Within MS2, cubic SrRuO3 (Pm-3m) (remark: doubtful) is found to have a net moment of 0.40 μB/atom. In experiments on SrRuO3 (Pnma), the net moment is 0.324 μB/atom (roughly, extrapolated to 0 K, by SQUID magnetometry, on a single crystal). Within r2SCAN+rVV10, NbTiHf$_2$O$_8$ (Cm) is found to have a net moment of 0.05 μB/atom. Ni$_6$FeMn (Fm-3m) was studied in PBE, where its net moment equals 1.23 μB/atom. WCrN$_2$ (P-62m) was studied in revPBE, where its net moment equals 0.38 μB/atom. CoMnF$_4$ (Cmmm) was studied in PBEsol, where its net moment equals 0.33 μB/atom. Within revPBE, AgAuRh$_2$ (P2/m) (in the unit cell of Pt$_2$AuAg) is found to have a net moment of 0.16 μB/atom. Within LDA, FeNi$_3$ (Fm-3m) is found to have a net moment of 1.09 μB/atom. In the lab, FeNi3 (Cu3Au type, Pm-3m) shows a saturation moment per atom of 1.2 μB (0 K, ordered state). MnCrTi$_2$O$_6$ (P1) was studied in r2SCAN, where its net moment equals 0.10 μB/atom. AlMn$_2$Ta (Fm-3m) was studied in r2SCAN, where its net moment equals 0.50 μB/atom. Within revPBE, CuAu$_2$Co (C2/m) (P = 3 GPa) is found to have a net moment of 0.43 μB/atom. Ag2CoSn (Pmm2) was studied in PBE, where its net moment equals 0.37 μB/atom. Within LDA, MnCoNi6 (P4/mmm) is found to have a net moment of 1.07 μB/atom. Within PBE, Fe3Ge (Pm-3m) (-1% uniaxial strain along [110]) is found to have a net moment of 1.57 μB/atom. Experimentally, unstrained Fe3Ge (cubic, Pm-3m) has a saturation moment per atom of 1.65 μB. Within r2SCAN, Ni$_3$Pt$_2$Co$_3$ (P4mm) is found to have a net moment of 1.09 μB/atom. V$_2$Mg$_2$BaO$_8$ (R-3) was studied in PBE+U, where its net moment equals 0.00 μB/atom. Within PBE, Mn3Ni3SbP2 (P-6) (+2.4% biaxial strain in the (0001) plane) is found to have a net moment of 0.78 μB/atom. Within r2SCAN, Fe$_4$RbO$_5$F (C2/m) is found to have a net moment of 0.00 μB/atom. Within PBE, NbIr$_2$RuO$_8$ (Cmm2) (+0.8% [001] uniaxial strain) is found to have a net moment of 0.05 μB/atom. Within PBE, rhodochrosite (manganous carbonate) (+3% [0001]/[11-20] shear strain) (remark: not the ground state) is found to have a net moment of 1.00 μB/atom. Within LDA, BeFe$_2$V (Fm-3m) (in the unit cell of VFe$_2$Al) is found to have a net moment of 0.21 μB/atom. manganese(II) metavanadate (MnV$_2$O$_6$) (C2/m) (P = 4 GPa) was studied in PBE, where its net moment equals 0.56 μB/atom. Within PBE, Gd2O2Se (P-3m1) (-1.2% uniaxial strain along [0001]) is found to have a net moment of 2.80 μB/atom. Co3NiIn2 (Amm2) was studied in PBE, where its net moment equals 0.67 μB/atom. Within PBE+U, NiRe$_2$Ba$_3$O$_9$ (P6$_3$/mmc) is found to have a net moment of 0.27 μB/atom. Within LDA, CrPdOSe (Pm) is found to have a net moment of 0.00 μB/atom. NiPd (P-3m1) was studied in revPBE, where its net moment equals 0.50 μB/atom. Within PBEsol, LaMnAu2 (P4/mmm) (+2% biaxial strain in the (001) plane) is found to have a net moment of 1.02 μB/atom. Within PBEsol, CrTaO4 (I41md) (+1.6% biaxial strain in the (110) plane) is found to have a net moment of 0.50 μB/atom. RhCs$_2$Cl$_3$I$_3$ (R3m) was studied in PBEsol (remark: doubtful: the smearing may have much effect on the result), where its net moment equals 0.11 μB/atom. CoRu (R-3m) was studied in TPSS (remark: not the ground state), where its net moment equals 0.50 μB/atom. NiCo$_3$Ir$_2$ (C2/m) (-1.2% [001] uniaxial strain) was studied in PBEsol, where its net moment equals 0.88 μB/atom. Ba2AuVO6 (I4/mmm) was studied in r2SCAN, where its net moment equals 0.01 μB/atom.